First-principles data

## trigonal Hf₂N₂Se (space group No. 164)
PBEsol results
bulk modulus K: 172 GPa

## monoclinic SiO₂ (space group No. 12)
PBEsol results
E − E_anatase: 45.18 meV per atom

## Ga3Al3As5Sb (space group P3m1)
SevenNet-l3i5 (machine-learned potential) results
stiffness matrix element C44: 25.13 GPa
Poisson's ratio (Voigt–Reuss–Hill average): 0.295
Vickers hardness (empirical model): 4.203 GPa
polycrystalline longitudinal sound velocity: 4.677 km/s
transverse sound velocity v_t of the polycrystalline aggregate: 2.520 km/s
Debye temperature from elastic constants: 287.1 K

## orthorhombic SnSiO₄ (space group No. 65), pressure: 2 GPa
HSE06 results
calculated energy band gap: 3.7 eV

## orthorhombic CoSe₂ (space group No. 58)
PBE results
cell volume per atom: 17 Å^3/atom
observed: CoSe2 (Pa-3): volume 16.76 Å³/atom (diffraction)

## maricite NaMnPO₄ (space group No. 62), -1% (100) biaxial strain
r2SCAN results
remark: not the ground state; doubtful
orientationally averaged effective hole mass (harmonic average): 5.500 m_0

## rhombohedral Zn₂HfGeO₆ (space group No. 146)
LDA results
calculated lowest direct bandgap: 3.046 eV

## marcasite-type OsP₂
PBEsol results
remark: without LO-TO splitting
highest Γ-point phonon frequency: 537 cm⁻¹